First-principles data

r²SCAN+SOC run on orthorhombic titanium monoboride (TiB) (space group Pnma), Hf_{Ti} defect, 1 of 16 replaced finished: density of states N(E) averaged over approximately E_F ± 0.4 eV = 0.487 states/eV per atom
LDA run on monoclinic nickel ditelluride (NiTe₂) (space group C2/m), Cr_{Ni} defect, 1-in-8 doping, with -0.75% equibiaxial strain parallel to (10-10) finished: density of states N(E) averaged over approximately E_F ± 0.4 eV = 0.518 states/eV per atom, spin polarization around the Fermi energy = -0.34 %, net spin magnetic moment per cell = 2.789 μ_B, maximum local spin moment = 2.724 μ_B
GGA-PBEsol run on PbSiGe2 (space group P-4m2), As substituting for Ge, 1 in 16 finished: density of states N(E) averaged over approximately E_F ± 0.4 eV = 0.172 states/eV per atom
revTPSS run on CrB (space group Cmcm), Cu substituting for Cr, 1 in 12 finished: density of states N(E) averaged over approximately E_F ± 0.4 eV = 0.639 states/eV per atom
GGA-PBE run on orthorhombic NbMoGe₄ (space group Pmc2₁), V_{Mo} (q = 0) defect, cell size N_atoms = 24 finished: density of states N(E) averaged over approximately E_F ± 0.4 eV = 0.426 states/eV per atom
TPSS run on monoclinic TiSn₃S₄Te₃Se (space group Cm) finished: density of states N(E) averaged over approximately E_F ± 0.4 eV = 0.351 states/eV per atom
GGA-PBEsol run on D0c Pt₃Al, Sn_{Al} defect, 1 of 8 replaced (remark: doubtful: the average over energy may be far from the value at the Fermi level itself, and can even change the other way) finished: density of states N(E) averaged over approximately E_F ± 0.4 eV = 0.526 states/eV per atom
revTPSS run on TiMoAl6 (space group P-1) finished: density of states N(E) averaged over approximately E_F ± 0.4 eV = 0.309 states/eV per atom
GGA-PBEsol run on monoclinic Ru₃Ga₄ (space group C2/m), with -0.5% equibiaxial strain applied parallel to (100) finished: density of states N(E) averaged over approximately E_F ± 0.4 eV = 0.716 states/eV per atom
AM05 run on monoclinic Ta₃Nb₃C₂N₄ (space group Cm) finished: density of states N(E) averaged over approximately E_F ± 0.4 eV = 0.335 states/eV per atom
r²SCAN run on orthorhombic TiNb₇N₈ (space group Pmm2), Ta_{Nb} defect (site 5 of 5), x_Ta = 14.3% finished: density of states N(E) averaged over approximately E_F ± 0.4 eV = 0.262 states/eV per atom
r²SCAN run on orthorhombic Pt₂AgZn (space group Pmmm), V_{Pt} (q = 0) defect, +1% biaxial strain in the (100) plane ({100} in the parent tetragonal cell), 32-atom supercell finished: density of states N(E) averaged over approximately E_F ± 0.4 eV = 0.350 states/eV per atom
PW91 run on tetragonal HfZr₄N₅ (space group I4/m), O_{N} defect (next to 2 Hf and 4 Zr), 1 of 20 replaced finished: density of states N(E) averaged over approximately E_F ± 0.4 eV = 0.334 states/eV per atom
GGA-PBE run on cubic CsRbW₄O₁₂ (space group F-43m) finished: density of states N(E) averaged over approximately E_F ± 0.4 eV = 0.500 states/eV per atom
optB88-vdW run on hexagonal Zr₃CuAu₃Pb₂ (space group P-62m) finished: density of states N(E) averaged over approximately E_F ± 0.4 eV = 0.588 states/eV per atom
r²SCAN run on orthorhombic W₂MoGe₂Si₄ (space group Fmm2), Ti_{W} defect (next to 2 Ge and 8 Si), 1 of 6 replaced finished: density of states N(E) averaged over approximately E_F ± 0.4 eV = 0.223 states/eV per atom
r²SCAN+rVV10 run on orthorhombic TiTaSi₄ (space group F222), Ge_{Si} defect (14-fold site), 1 of 24 replaced finished: density of states N(E) averaged over approximately E_F ± 0.4 eV = 0.261 states/eV per atom
LDA run on trigonal Mo₃VS₇Se (space group P3m1), Cr_{Mo} defect (site 3 of 3), x_Cr = 16.7% finished: density of states N(E) averaged over approximately E_F ± 0.4 eV = 0.269 states/eV per atom, net spin magnetic moment per cell = 0.018 μ_B, maximum local spin moment = 0.008 μ_B
GGA-PBE run on rhombohedral Zr₆CN₃ (space group R3), V_{N} (q = 0) defect (site 1 of 3), cell size N_atoms = 30 finished: density of states N(E) averaged over approximately E_F ± 0.4 eV = 0.590 states/eV per atom
r²SCAN run on body-centered cubic nickel finished: density of states N(E) averaged over approximately E_F ± 0.4 eV = 1.444 states/eV per atom, spin polarization around the Fermi energy = -71.89 %, elastic constant C11 = 155.7 GPa, elastic constant C12 = 242.6 GPa, elastic constant C44 = 170.8 GPa, maximum local spin moment = 0.633 μ_B; vs experiment: Ni (Fm-3m): ordered moment 0.6 μB (for Ni, reduced to saturation at 0 K)
SCAN run on C15 ZrV2 (space group Fd-3m) finished: density of states N(E) averaged over approximately E_F ± 0.4 eV = 1.775 states/eV per atom
GGA-PBEsol run on trigonal GeSi₈C₃ (space group P3m1), B_{C} defect (site 3 of 3), 1 of 9 replaced finished: density of states N(E) averaged over approximately E_F ± 0.4 eV = 0.178 states/eV per atom
GGA-PBEsol run on TaMo3Se5S3, sheet (remark: doubtful) finished: density of states N(E) averaged over approximately E_F ± 0.4 eV = 0.368 states/eV per atom
r²SCAN run on IrCo2 (space group Immm), neutral Ir vacancy, under +4.5% of biaxial strain in the (010) plane, 24-atom cell finished: density of states N(E) averaged over approximately E_F ± 0.4 eV = 1.087 states/eV per atom, net spin magnetic moment per cell = 0.001 μ_B, maximum local spin moment = 2.109 μ_B